Calculated properties

tetragonal SrFe2SnO6 (P4/mmm) by PBEsol -> net spin moment 0.68 μB/atom
B3 magnesium telluride, at 3 GPa by PBE -> cell volume per atom 32.0 Å³/atom; vs measured: MgTe (P63mc) at ambient pressure: volume 32.42 Å³/atom (diffraction)
monoclinic GaInAlN3 (C2/m) by PBEsol -> mean Ga-site bond distance (CN = 6) 2.151 Å
cubic Au3Ge (Fm-3m), at 15 GPa by r²SCAN -> lattice parameter a 6.389 Å, density 16.90 g/cm³, ⟨dNN⟩ 2.766 Å
trigonal In5AlP2Sb4 (P3m1) by PBE -> cell volume per atom 31.9 Å³/atom
rhombohedral lanthanum scandate (R-3c) by PBE -> theoretical band gap 4.12 eV; vs measured: LaScO3 (Pnma): band gap 6.0 eV (onset of optical conductivity)
Sn2WSiO8 (R3m) by HSEsol -> theoretical direct band gap 3.409 eV
rhombohedral silver hydrogen fluoride (R-3m), at 8 GPa by PBEsol -> lowest zone-center optical phonon frequency (negative if imaginary) 52.11 1/cm, mean electronic dielectric constant ε∞ 3.565
indium(III) nitride by LDA (remark: without LO-TO splitting) -> maximum zone-center phonon frequency (no LO-TO splitting) 578 1/cm; vs measured: InN (F-43m): highest zone-centre phonon 457 cm⁻¹ (film, Raman scattering)
monoclinic Ti3Ni3Al2 (Pm), +2% biaxial strain in the (001) plane by LDA -> theoretical band gap 0.00 eV
In4Ga4P5As3 (Cm), +1.6% uniaxial strain along [010], other dimensions held by HSE06 -> theoretical direct band gap 0.946 eV
tetragonal HfSi5N8 (I-4) by GLLB-SC -> directional harmonic mean hole mass ⟨1/mh*⟩⁻¹ 1.868 m0
cubic SZO (Pm-3m) by PBEsol -> relative total energy (Cmcm phase taken as zero) 44.33 meV/atom
tetragonal aluminium phosphate (I-4), +2% biaxial strain in the (001) plane by r2SCAN+D4 -> mean electronic dielectric constant ε∞ 2.061, orientationally averaged refractive index in the long-wavelength limit 1.436, birefringence (ne − no) -0.002; vs measured: unstrained AlPO4 (P3221): electronic permittivity 2.35 (along c, optical value quoted from Weber's handbook); unstrained AlPO4 (berlinite, P3121): refractive index 1.524 (mean of ordinary and extraordinary indices, wavelength not clearly stated)
trigonal ordered Cd0.875Zn0.125S (P3m1), +0.8% biaxial strain in the (11-20) plane by PBEsol -> directional harmonic mean hole mass ⟨1/mh*⟩⁻¹ 0.339 m0, E_strain 0.729 meV/atom, half-trace of the in-plane stress tensor (compression negative) 0.707 GPa
cubic IrLi3N (Pm-3m) by PBE -> electronic DOS in a window of about ±0.2 eV centered on the Fermi energy 0.844 states/eV per atom, spin polarization P close to the Fermi level -56.88 %, largest atomic spin magnetic moment 0.942 μ_B
monoclinic ordered WGe0.5Si1.5 (Pm), +3% uniaxial strain along [001] by PBEsol -> electronic DOS in a window of about ±0.4 eV centered on the Fermi energy 0.169 states/eV per atom, E_strain 15.84 meV/atom, applied uniaxial stress (σ > 0 for tension) 11.86 GPa
cubic NbMnCoAl (F-43m), -1% biaxial strain in the (001) plane by MACE-MPA-0 (machine-learned potential) -> E_strain 2.347 meV/atom, half-trace of the in-plane stress tensor (compression negative) -2.837 GPa
Sc3AlN4 (Cmmm), -0.8% biaxial strain in the (001) plane by PET-OMAD-S (machine-learned potential) -> E_strain 1.982 meV/atom, half-trace of the in-plane stress tensor (compression negative) -3.853 GPa
trigonal AuPd2 (P-3m1), on the lattice of AuAg2 by PBEsol -> ⟨dNN⟩ 2.833 Å, mean Pd-site bond distance (CN = 12) 2.865 Å
tetragonal ordered InSb0.5As0.5 (P-4m2), +3% uniaxial strain along [001] by r²SCAN -> E_strain 4.043 meV/atom, applied uniaxial stress (σ > 0 for tension) 1.404 GPa
orthorhombic ordered CuTa0.5Nb0.5S3 (Pmc21), +0.8% uniaxial strain along [010] by PET-OMAD-S (machine-learned potential) -> cell volume per atom 19.0 Å³/atom
trigonal ordered Sn0.75Ge0.25SSe (P-3m1) by LDA (remark: doubtful: it includes the strain energy of another functional's geometry) -> ΔHf -0.32 eV per atom
orthorhombic AuGa3 (Amm2) by PBEsol -> cell volume per atom 17.8 Å³/atom
perovskite-type rubidium niobate (Amm2) by PBEsol -> bulk modulus B 107 GPa
hexagonal LaIr3Si2 (P6/mmm), -3% biaxial strain in the (0001) plane by PBE -> lattice parameter a 5.487 Å, length of lattice vector c 3.772 Å, density 13.03 g/cm³, ⟨dNN⟩ 2.580 Å, smallest first-neighbour distance of lanthanum 3.168 Å, first-shell La bond distance (max.) 3.772 Å
ZrSnTe4, 2D slab by LDA -> electronic DOS in a window of about ±0.2 eV centered on the Fermi energy 0.341 states/eV per atom
PdCr2RuP4 (P-3m1), -1.2% biaxial strain in the (0001) plane by PBE -> lattice strain perpendicular to the (0001) planes 1.644 %
Hf2SnGeO8 (Cmmm) by PBEsol -> theoretical direct band gap 1.935 eV
NbMoSn2S8 (Pmm2), +1.5% biaxial strain in the (010) plane by PBE+D3(BJ) -> lattice parameter a 3.466 Å, lattice parameter b 11.51 Å, length of lattice vector c 6.264 Å, density 4.536 g/cm³, ⟨dNN⟩ 2.478 Å, smallest first-neighbour distance of niobium 2.472 Å
4H-silicon carbide, +0.5% uniaxial strain along [0001] by PBEsol -> E_strain 0.387 meV/atom, applied uniaxial stress (σ > 0 for tension) 2.655 GPa
cubic SnPb (Fm-3m), on the lattice of SnSb by PBE (remark: doubtful) -> mean Fermi speed 15.08 10⁵ m/s